Calculated properties

- La2UTe4 [I-42d]: r²SCAN+rVV10 computed band gap 0.0 eV
- Ag16Cu8AuP7Se32 [P1]: r²SCAN computed band gap 0.2 eV
- CsTbMgTe3 [Cmcm]: r²SCAN+rVV10 (remark: 4f levels left out) computed band gap 2.0 eV
- Ca2Bi2O5 [P-1]: DD-RSH-CAM with spin-orbit coupling computed band gap 4.6 eV
- ordered Sr0.75Ca0.25TiO3 [C2]: HSE06 computed band gap 3.6 eV
- LaLuO2 [R-3m]: r²SCAN computed band gap 0.0 eV
- YScO2(O2) [Cm]: DD-r²SCANH with spin-orbit coupling computed band gap 6.4 eV
- Ruddlesden–Popper Li2SrTa2O7 [I4/mmm]: G0W0 with spin-orbit coupling computed band gap 4.2 eV; vs measured: band gap = 3.9 eV (powder, diffuse reflectance)
- GeI2Br [C2/m]: G0W0 with spin-orbit coupling computed band gap 3.6 eV
- Ga4TiO8 [C2/m], start: r²SCAN: GW (G0W0@r²SCAN) computed band gap 4.9 eV
- K2CdTe2 [Ibam]: HSE06 computed band gap 2.7 eV
- Cd2ZnTe2Se [Cmc2_1]: HSE06 computed band gap 1.7 eV
- C4H6ON2S2 [P-1]: HSE06 computed band gap 3.7 eV
- Mg3TeO6 [R-3]: HSE06 computed band gap 5.2 eV
- Sr3MnTiO7 [Cmcm]: r²SCAN+U computed band gap 2.0 eV
- CuV3O8 [C2/m]: HSE06 computed band gap 2.2 eV
- Gd3Sb5O12 [I-43m]: HSE06 computed band gap 4.2 eV
- MgPd2Ag [I4/mmm]: r²SCAN computed band gap 0.0 eV
- orthorhombic SiSe2 [Ibam], start: r²SCAN: GW (G0W0@r²SCAN) computed band gap 3.2 eV; vs measured: SiSe2 (phase not stated): band gap = 2.4 eV
- Ba4O3H2 [Cmce]: HSE06 computed band gap 3.9 eV
- AgZn2AlSe4 [I-42m]: HSE06 with spin-orbit coupling computed band gap 2.2 eV
- NaCN2H [Pbcm]: PBE0 computed band gap 6.2 eV
- YUPd6 [P4/mmm]: r²SCAN computed band gap 0.0 eV
- Ca7MgNb8F48 [P-1]: HSE06 computed band gap 2.3 eV